DFT results

rock-salt SnTe (Fm-3m) by DFT (PBE) → volume 32.8 Å³ per atom [lab value: volume 31.55 Å³/atom (diffraction)]
Ir2AgY3 (P-3m1) by revTPSS (remark: doubtful: it includes the strain energy of another functional's geometry) → energy of mixing from YIr and YAg in the Pm-3m structure -42.35 meV/atom
ordered Cs0.75K0.25H (Pm-3m) by DFT-LDA → mean electron effective mass 0.49 electron masses
zinc-blende Si0.5Ge0.5, at 0.5 gigapascals by mBJ → hole mass (harmonic mean over directions) 0.190 m_e
sphalerite ZnSe by AM05 → volume 23.1 Å³ per atom [lab value: volume 22.76 Å³/atom (diffraction)]
CdBeSSe (P3m1), -2.25% (0001) biaxial strain by DFT-LDA → hole mass (harmonic mean over directions) 0.274 m_e
Mg2Sb (Fm-3m) by DFT (PBEsol) (remark: without LO-TO splitting) → highest zone-center phonon frequency 187 cm⁻¹
A15 Mo3Si (Pm-3n) by DFT-LDA → volume 14.1 Å³ per atom [lab value: volume 14.58 Å³/atom (diffraction)]
W3Nb (P4/mmm) by vdW-DF2 → volume 17.4 Å³ per atom
GaBP2 (R3m) by DFT (PBEsol) → bulk modulus 111 GPa
HgTe (F-43m) by DFT (PBEsol) → Poisson's ratio (Hill average) 0.348, longitudinal speed of sound in a polycrystal 2.785 km/s, transverse speed of sound in a polycrystal 1.345 km/s, elastic Debye temperature 138.1 K [lab value: Poisson's ratio 0.344 (isotropic average of measured elastic constants), longitudinal speed of sound 2.76 km/s (298 K), Debye temperature 141.5 K]
rock-salt LiCl, at 6 gigapascals by PET-MAD-S 1.6+D3(BJ) (machine-learned potential) → volume 14.3 Å³ per atom [lab value: LiCl (Fm-3m) at ambient pressure: volume 17.00 Å³/atom (diffraction)]